Benchmark for Ba3BPO3 (P63/mmc)

Lattice constant c
- expt.: 13.506 Å (diffraction)
- calculated, PBEsol: 13.35 Å
- calculated, r2SCAN: 13.62 Å

Volume
- expt.: 22.13 Å³/atom (diffraction)
- calculated, r2SCAN+rVV10: 22.04 Å³/atom
- calculated, LDA: 21.14 Å³/atom
- calculated, MACE-MPA-0 (machine-learned potential): 22.37 Å³/atom
- calculated, PET-MAD-S 1.6+D3(BJ) (machine-learned potential): 22.05 Å³/atom
- calculated, r2SCAN: 22.41 Å³/atom
- calculated, MS-PBEl: 22.87 Å³/atom
- calculated, PBEsol+D3(BJ): 20.93 Å³/atom
- calculated, SevenNet-0 (machine-learned potential): 23.05 Å³/atom
- calculated, PBEsol: 21.63 Å³/atom
- calculated, r2SCAN+D3(BJ): 22.07 Å³/atom
- calculated, PBE: 22.68 Å³/atom
- calculated, PET-MAD-S 1.6 (machine-learned potential): 22.4 Å³/atom

Lattice constant a
- expt.: 5.502 Å (diffraction)
- calculated, PBEsol: 5.467 Å
- calculated, r2SCAN: 5.515 Å